Computed values

Calculations on GeSi₅N₈ (Pm, No. 6) with HSE06@PBE yield a calculated maximum gap around the Fermi energy of 5.637 eV and a calculated HOMO-LUMO gap of 5.637 eV.
With DFT-LDA, we obtain for ScGaAl₂O₆ (R3, No. 146) a calculated maximum gap around the Fermi energy of 4.594 eV and a calculated HOMO-LUMO gap of 4.594 eV.
With r2SCAN+rVV10, we obtain for a neutral I-on-Bi antisite (3-fold site) in beta-BiI (C2/m) (24-atom cell) a calculated maximum gap around the Fermi energy of 0.533 eV and a calculated HOMO-LUMO gap of 0.000 eV. Measurements on BiI (C2/m) find a band gap of 0.12 eV (at 316 K, by angle-resolved photoemission, on a single crystal).
With AM05, we obtain for antimony substituting for germanium (Sb_{Ge}) in GeSi₄C₅ (P3m1, No. 156) (1-in-4 replacement) a calculated maximum gap around the Fermi energy of 1.513 eV and a calculated HOMO-LUMO gap of 0.000 eV.
With PBE+D3(BJ), we obtain for a neutral Ga-on-Se antisite (site 4 of 4) in Ga2SeS (P3m1) (48-atom cell) a calculated maximum gap around the Fermi energy of 0.235 eV and a calculated HOMO-LUMO gap of 0.000 eV.
Calculations on a neutral aluminum-site vacancy (V_{Al}) in BiFe₂AlO₆ (R3, No. 146) (40-atom supercell) with r2SCAN+rVV10 (remark: doubtful) yield a calculated maximum gap around the Fermi energy of 0.566 eV.
With DFT-LDA, we obtain for cubic spinel cadmium indate a calculated maximum gap around the Fermi energy of 0.892 eV and a calculated HOMO-LUMO gap of 0.892 eV.
With r2SCAN+D3(BJ)-ATM, we obtain for a neutral silver-site vacancy (V_{Ag}) in CuAgBr₂ (P4̄m2, No. 115) (32-atom supercell) a calculated maximum gap around the Fermi energy of 1.119 eV and a calculated HOMO-LUMO gap of 0.000 eV.